Simulation summary

compound, space group, system, method, remark, result, experiment
AlB2-type zirconium boride, -, -, PBEsol+SOC, -, "near-Fermi-level density of states (DOS, window half-width ≈ 0.2 eV) 0.105 states/eV per atom", -
BaPbSn2O6, "I4mm, no. 107", in the BaPbTi2O6 lattice, hybrid DFT (HSE06), -, calculated bandgap energy 3.7 eV, -
bismuth manganese trioxide, "R3, no. 146", -, PET-OMat-S (machine-learned potential), not the ground state, softest optical mode frequency at q = 0 (negative if unstable) 81.63 cm-1, -
ordered W0.75Mo0.25Se2, "Pmm2, no. 25", -, GFN1-xTB (tight binding), -, volume per atom 19 Å^3/atom, -
TaSi4CGe4, Imm2, -, GFN1-xTB (tight binding), -, "near-Fermi-level density of states (DOS, window half-width ≈ 0.2 eV) 0.564 states/eV per atom", -
rock-salt indium mononitride, "Fm-3m, no. 225", (001) plane strained biaxially by +0.8%, MACE-MPA-0 (machine-learned potential), -, strain energy per atom 1.436 meV/atom; ⟨σ∥⟩ (tension positive) 2.178 GPa, -
Mo4SSe5Te2, P3m1, +1.6% biaxial strain in the (0001) plane, PBE+D3(BJ), -, strain energy per atom 6.246 meV/atom; ⟨σ∥⟩ (tension positive) 3.173 GPa, -
CuAu-ordered GaP0.5As0.5, -, (001) plane strained biaxially by -0.5%, DFT-PBEsol, -, calculated bandgap energy 0.7 eV, "unstrained GaP0.5As0.5 (alloy, F-43m): band gap = 2.0 eV (300 K)"
ilmenite sodium metabismuthate, "R-3, no. 148", -, DFT-PBE, -, volume per atom 15 Å^3/atom, volume = 14.31 Å³/atom (diffraction)
nickel, -, -, MS2, -, "near-Fermi-level density of states (DOS, window half-width ≈ 0.2 eV) 1.147 states/eV per atom; ⟨vF⟩ 3.637 10⁵ m/s; spin polarization P close to the Fermi level -74.44 %; max. atomic spin moment ms 0.759 μB", "ordered moment = 0.62 μB (for Ni, neutron scattering)"
AuInSn, "F-43m, no. 216", in the PtInSn lattice, DFT-PBEsol, -, mean nearest-neighbour distance 2.773 angstrom; ⟨d⟩ from the Au site to its 8 NNs 2.773 angstrom, -
CoNiSi4, P4/mmm, -, LAK, -, volume per atom 13 Å^3/atom, -
ScIn3Ga2P6, "Cm, no. 8", -, DFT (LDA), doubtful: it includes the strain energy of another functional's geometry, formation energy -0.4 eV atom⁻¹, -
Al3As2P, "P3m1, no. 156", -, DFT-PBE, -, calculated bandgap energy 1.4 eV, -
Ba2YBiO6, "P4/mmm, no. 123", -, MACE-MPA-0+D3(BJ) (machine-learned potential), -, volume per atom 16 Å^3/atom, Ba2YBiO6 (Fm-3m): volume = 15.73 Å³/atom (diffraction)
TiAl3O6, "R3, no. 146", -, DFT-PBEsol, -, formation energy -3.0 eV atom⁻¹, -